Simulation summary

SnCuSb2 (I-42d, #122); TASK; calculated band gap: 0.00 eV
Au2TlSb (P4/mmm, #123); DFT-PBEsol; calculated band gap: 0.00 eV
ordered Sn0.75Ge0.25Se2 (P-3m1, #164); HSE06+D3(BJ); calculated band gap: 0.94 eV
triclinic copper tungstate, +3% axial strain in the [001] direction; vdW-DF-C09; calculated band gap: 0.00 eV; vs measured: unstrained CuWO4 (P-1): band gap 2.3 eV
C8H26Al2N4 (P-1, #2), under biaxial strain of -1% in the (001) plane; r2SCANh; calculated band gap: 4.82 eV
VHfS4 (C2/m, #12); LAK; calculated band gap: 0.00 eV
Mn2GeCl6 (C2/m, #12), 90° spin spiral; r2SCAN+rVV10; calculated band gap: 3.40 eV
BiSnAu2 (P-6m2, #187), ordering with P-6m2 symmetry, 50% of pairs unlike; hybrid DFT (HSE06); calculated band gap: 0.00 eV
ordered In0.25Ga0.375Al0.375As (P3m1, #156), under biaxial strain of -0.8% in the (10-10) plane; hybrid DFT (HSE06); calculated band gap: 1.18 eV
ordered NbMo0.5W0.5Se4 (Pm, #6); HSE06+D3(BJ); calculated band gap: 0.00 eV
Zn3CdGeO6 (R3m, #160), with the lattice vectors of CdZn3SnO6; hybrid DFT (HSE06); calculated band gap: 1.21 eV
C20H20F6O4PS12 (P-1, #2), at a pressure of 0.5 GPa; HSE06+D3(BJ); calculated band gap: 0.00 eV
AuNaTe2 (C2/m, #12), under biaxial strain of -1% in the (001) plane; SOGGA; calculated band gap: 0.00 eV
Pb2SeS3 (Fmm2); DFT-PBEsol; calculated band gap: 0.00 eV
ZrGeO4 (I41/a); r2SCANh; calculated band gap: 5.57 eV
Pd3NiZr4Sb4 (Fmm2, #42); PBEsol+DMFT; calculated band gap: 0.00 eV
AuSbO2 (R-3m, #166); DFT-PBEsol; calculated band gap: 0.00 eV
HfMg4SiO8 (P3m1, #156); DD-r2SCANH; calculated band gap: 7.71 eV
Mg2GeSiN4 (I-4); DFT (r2SCAN); calculated band gap: 4.03 eV
ordered In0.25Al0.75N (Pm, #6); GW (G₀W₀@PBE); calculated band gap: 3.54 eV
NiIr7 (Fm-3m, #225), +3% axial strain in the [110] direction; DFT (r2SCAN); calculated band gap: 0.00 eV
Al4CuCo3 (P3m1, #156); DFT (LDA); calculated band gap: 0.00 eV
SnPt2S2Se4 (P3m1), +2.4% uniaxial strain along [1-100], other dimensions held; rev-vdW-DF2; calculated band gap: 0.00 eV
paraelectric lithium tantalate, [0001]–[1-100] shear strain: +6.75%; DFT-PBEsol; calculated band gap: 3.13 eV; vs measured: unstrained LiTaO3 (R3c): band gap 4.5 eV (UV absorption edge)
Au5Ta (P4/mmm, #123); DFT (LDA); calculated band gap: 0.00 eV
Si3Ge4 (C2/m, #12), at a pressure of 4 GPa; sX-LDA; calculated band gap: 0.68 eV
AgSb2Br12 (P-1), +1.2% biaxial strain in the (001) plane; HISS; calculated band gap: 0.00 eV
RuPt2PdSi4 (Pm); BLYP; calculated band gap: 0.00 eV
ordered BeGe0.5Si0.5As2 (Ama2, #40); AK13; calculated band gap: 1.02 eV
AlAgPdHf (P42/mmc, #131); hybrid DFT (HSE06); calculated band gap: 0.00 eV
CuSrTeO6 (P-31m, #162); hybrid DFT (HSE06); calculated band gap: 0.00 eV
ScK2H5 (P4/mmm, #123), with the lattice vectors of K2AlH5; DFT-PBEsol; calculated band gap: 1.60 eV